DFT results

We ran PET-OMAD-S (machine-learned potential) on CdHgZn6S8 (#156) (+6.75% shear strain between [11-20] and [1-100]) and found that its strain energy is 7.651 meV per atom and its shear stress component is 1.767 GPa.

When PdNi6Cu2Sn3 (#164) (-1.5% biaxial strain in the (0001) plane) is calculated with r2SCAN+rVV10, the average DOS within approximately ±0.4 eV of the Fermi level is 0.519 states/eV per atom, the strain energy is 6.602 meV per atom and the mean in-plane stress (negative in compression) is -5.564 GPa.

When Ga2Al2SiO8 (#12) (+0.8% biaxial strain in the (001) plane) is calculated with PBE, the lattice constant a is 12.23 Å, the lattice constant b is 2.943 Å, the c-axis length is 9.257 Å, the crystal density is 4.322 g/cm^3, the average nearest-neighbor distance is 1.835 Å and the minimum distance from Al to its nearest neighbors is 1.877 Å.

When BaCl2 (P-62m) (-1% uniaxial strain along [11-20]) is calculated with PBEsol (remark: without LO-TO splitting), the highest-frequency Γ mode without LO–TO splitting is 222 cm⁻¹.

We ran LDA on AlIn3N4 (#25) and found that its computed E_gap is 0.00 eV.

We ran PBEsol on cubic K2Sn2O3 and found that its hole effective mass (harmonic mean over directions) is 0.199 m₀.

When V2Rh3Ge (#194) is calculated with PBE, the largest on-site spin moment is 0.000 μB.

We ran LDA on La2Ni2In (#127) (+1.12% shear strain between [100] and [001]) and found that its computed E_gap is 0.00 eV. In experiments on unstrained La2Ni2In (tetragonal Mo2FeB2 type, P4/mbm), the band gap is 0 eV (metallic, no gap).

We ran HSE06@PBE on K2Sb2Al2O7 (P-3m1) (+2.4% shear strain between [1-100] and [0001]) and found that its computed lowest direct bandgap is 4.713 eV.

We ran PBE on In2AlP3 (#119) (on the lattice of In2AlAs3) and found that its incompressibility is 37 GPa.

We ran PET-OMAD-S (machine-learned potential) on ScGa2AlN4 (Pm) and found that its lowest ω_opt(Γ) (< 0 if imaginary) is 100.2 cm⁻¹.

We ran PBEsol on Ta3PtSi4 (#6) and found that its ΔHf is -0.39 eV per atom.

When SnGeO4 (#30) is calculated with revTPSS, the electron band mass is 0.18 m₀.

We ran r2SCAN on WMo3N4 (#10) (+1.2% biaxial strain in the (010) plane) and found that its lattice constant a is 4.985 Å, its lattice constant b is 2.822 Å, its c-axis length is 5.764 Å, its crystal density is 10.80 g/cm^3, its average nearest-neighbor distance is 2.179 Å and its minimum distance from Mo to its nearest neighbors is 2.183 Å.

We ran PET-OMAD-S (machine-learned potential) on YAg2 (#139) (on the lattice of ScAg2) (remark: without LO-TO splitting) and found that its highest-frequency Γ mode without LO–TO splitting is 221 cm⁻¹.

When Al4PSb3 (Pmm2) is calculated with PBE+D3, the average volume per atom is 27.2 Å³/atom.